First-principles data

We ran hybrid DFT (HSE06) on Pd2CuRb2S4 in Cmcm and found that its theoretical E_gap is 1.37 eV. When In2GeS5 in Pmmn is calculated with r2SCAN+rVV10, the theoretical E_gap is 1.52 eV. When Mn3CaO4 in I-42m is calculated with hybrid DFT (HSE06), the theoretical E_gap is 2.23 eV. We ran GW (G0W0@r2SCAN) on TaCsS4 in Cm (start: r²SCAN) and found that its theoretical E_gap is 2.91 eV. We ran DFT (r2SCAN) on Be5WTa3B3 in P-6m2 and found that its theoretical E_gap is 0.00 eV. When CoBr2 in P-3m1 is calculated with hybrid DFT (HSE06), the theoretical E_gap is 3.50 eV. Measurements on CoBr2 (P-3m1) find a band gap of 3.0 eV (film, 1 layer, scanning tunnelling spectroscopy). When Ag2OF in P21/c is calculated with DFT (r2SCAN), the theoretical E_gap is 0.49 eV. When CaSiO2 in P-1 is calculated with DFT (r2SCAN), the theoretical E_gap is 0.09 eV.